DFT results

Crystal & Space group & System & measured & Functional & Calculated band gap [eV] \\
\hline
hexagonal C1 Nb1 Ru1 Zr1 & P6_3mc & - & - & AM05 & 0.0 \\
MgZnS2 & P3m1 & +2.4% biaxial strain in the (0001) plane & - & hybrid DFT (HSE06) & 3.4 \\
SiC & P-6m2 & - & SiC (8-layer polytype, P63mc): band gap 2.8 eV (optical) & HSE12 & 2.9 \\
PdInNiSn2 & P3m1 & - & - & hybrid DFT (HSE06) & 0.0 \\
Y2W2O9 & P-1 & on the lattice of La2W2O9 & - & hybrid DFT (HSE06) & 4.4 \\
cubic Mo1 Nb1 Pd1 Ta1 & F-43m & - & - & hybrid DFT (HSE06) & 0.0 \\
rhombohedral N2 O2 Pt1 & R-3m & - & - & CAM-B3LYP+SOC & 6.6 \\
tetragonal In5 N1 Sb4 & I-4 & - & - & hybrid DFT (HSE06) & 0.0 \\
tetragonal Ag1 Ba4 Cu3 Mg4 & I4mm & - & - & HSE12s & 0.0 \\
cubic Cu1 Hf1 Mg1 Zn1 & F-43m & - & - & DFT (LDA) & 0.0 \\
ScCu4Al & F-43m & - & - & rev-vdW-DF2 & 0.0 \\
orthorhombic S2 Se1 Y2 & Immm & - & - & hybrid DFT (HSE06) & 2.8 \\